PBEsol+D3(BJ) predicts that Na₅Li₃Te₄ (P4̄3m) has a volume of 27.0 Å³/atom.
PET-OMAD-S (machine-learned potential) predicts that rock-salt RbCl (Fm-3m) (at 0.5 GPa) has a volume of 34.0 Å³/atom. Experimentally, RbCl (Fm-3m) at ambient pressure has a volume of 35.63 Å³/atom (diffraction).
r2SCAN meta-GGA gives InPd (P6̄m2) a density of states within about 0.2 eV of the Fermi level of 0.426 states/eV per atom, a mean Fermi velocity of 8.134 10⁵ m/s, a Drude plasma energy (mean over directions) of 7.161 eV, a Drude plasma energy (in the basal plane) of 6.527 eV, a Drude plasma energy (along c) of 8.286 eV and a resistivity times mean free path, ρλ (mean over directions) of 9.483 10⁻¹⁶ Ω m².
GGA-PBEsol predicts that NbTaC₂ (P4/nmm) has an elastic constant C33 of 742.9 GPa, an elastic constant C44 of 175.6 GPa, a Poisson's ratio (Hill average) of 0.231, a longitudinal speed of sound in a polycrystal of 7.440 km/s, a transverse speed of sound in a polycrystal of 4.399 km/s and an elastic Debye temperature of 652.9 K.
GGA-PBEsol predicts that δ′-niobium mononitride (P6₃/mmc) has a lattice constant a of 2.959 Å, a lattice constant c of 5.506 Å, a density of 8.505 g/cm³ and a mean distance to the nearest neighbour of 2.194 Å. As measured, it has a = 2.968, c = 5.535 Å (δ (NbN II), hexagonal, X-ray powder diffraction). As measured, NbN (phase not stated) has a density of 8470 kg/m³, or 8.47 g/cm³.
GGA-PBEsol predicts that HfZrCN (P3m1) has a bulk modulus of 249 GPa.
r²SCAN+SOC predicts that WRu₂In (Fm3̄m) has a volume of 15.5 Å³/atom.
GGA-PBEsol gives CaGa (Cmcm) (on the lattice of CaSi) a mean distance to the nearest neighbour of 2.752 Å.
GGA-PBE gives Nb₄Al₂CN (P3̄m1) a density of states within about 0.2 eV of the Fermi level of 0.414 states/eV per atom.
EAM (force field) gives Cu₂Al₃ (P3̄m1) (-2% biaxial strain in the (0001) plane) a volume of 13.5 Å³/atom.
GGA-PBEsol predicts that zinc-blende ZnSe (+2% biaxial strain in the (111) plane) has a longitudinal speed of sound in a polycrystal of 4.279 km/s, a transverse speed of sound in a polycrystal of 2.336 km/s and an elastic Debye temperature of 273.1 K. In experiments on unstrained ZnSe (F-43m), the longitudinal speed of sound is 4.27 km/s (298 K), the transverse speed of sound is 2.46 km/s and the Debye temperature is 289 K (calorimetric, low-temperature heat capacity).
GGA-PBEsol predicts that rutile-type palladium(II) fluoride (P4₂/mnm) has a volume of 13.5 Å³/atom. When it is measured, the volume is 13.64 Å³/atom (diffraction).
PET-MAD-S 1.6 (machine-learned potential) gives W₂MoN₃ (P6̄m2) a volume of 10.1 Å³/atom.
PBE+D4 gives β-lithium nitride (-1.5% uniaxial strain along [1-100]) a volume of 8.4 Å³/atom. In experiments on unstrained Li3N (P6/mmm), the volume is 11.36 Å³/atom (diffraction).
revPBE gives CoAgAl₃ (P3m1) a density of states within about 0.2 eV of the Fermi level of 0.266 states/eV per atom.
GGA-PBEsol predicts that K₂MgZnF₆ (Fm3̄m) has a birefringence (extraordinary less ordinary index) of 0.000.
PET-MAD-S 1.6+D3(BJ) (machine-learned potential) predicts that Zn₃STe₂ (I4̄m2) has a volume of 24.9 Å³/atom.
PET-OMAD-S (machine-learned potential) gives L10 NiCu (P4/mmm) a bulk modulus of 190 GPa.
GFN1-xTB (tight binding) gives Ge3Si (P-4m2) a calculated band gap of 0.20 eV.
GGA-PBEsol predicts that A15 V3As (Pm-3n) has a volume of 12.8 Å³/atom.
DFT-LDA predicts that NbTa₂C₃ (I4/mmm) has a calculated band gap of 0.00 eV.
PBE+D3 predicts that cubic aluminum antimonide has a calculated band gap of 1.26 eV. Experiment gives it a band gap of 1.6 eV (300 K).
GW (G₀W₀@LDA) gives C (Fd-3m) a calculated smallest direct gap of 7.366 eV. In experiments on C (Fd-3m), the smallest direct gap is 7.4 eV (diamond, 298 K).
r2SCAN meta-GGA gives MgGeN2 (R-3m) (remark: doubtful) an energy of formation of -0.54 eV/atom.
GGA-PBEsol gives silver aluminum disulfide (P3m1) (-0.75% uniaxial strain along [0001]) an elastic constant C33 of 200.2 GPa, an elastic constant C44 of 22.63 GPa, an energy relative to the unstrained cell of 0.517 meV/atom, a uniaxial stress, positive in tension of -1.203 GPa, a Poisson's ratio (Hill average) of 0.332 and a longitudinal speed of sound in a polycrystal of 5.405 km/s.
GGA-PBE gives rock-salt TiC (Fm-3m) a volume of 10.2 Å³/atom. As measured, TiC (Fm-3m) has a volume of 10.13 Å³/atom (diffraction).
PET-OMAD-S (machine-learned potential) gives WC-type molybdenum phosphide (-1.5% uniaxial strain along [1-100]) a volume of 14.0 Å³/atom. In the lab, unstrained MoP (P-6m2) shows a volume of 14.35 Å³/atom (diffraction).
DFT-LDA gives NiAs-type titanium arsenide a volume of 16.7 Å³/atom.
GGA-PBEsol predicts that beta-molybdenum monoboride has a volume of 10.2 Å³/atom. Experimentally, MoB (I41/amd) has a volume of 10.23 Å³/atom (diffraction).
r2SCAN meta-GGA predicts that In₂BP₃ (I4̄m2) has a calculated smallest direct gap of 0.558 eV.
PET-OMAD-S (machine-learned potential) predicts that rock-salt magnesia (+1.6% uniaxial strain along [001]) has a volume of 9.5 Å³/atom. Measurements on unstrained MgO (Fm-3m) find a volume of 9.34 Å³/atom (diffraction).
PET-OMAD-S (machine-learned potential) gives akimotoite (magnesium metasilicate) (R3̄) a bulk modulus of 197 GPa. In experiments on MgSiO3 (R-3), the bulk modulus is 212 GPa (ilmenite, Brillouin scattering).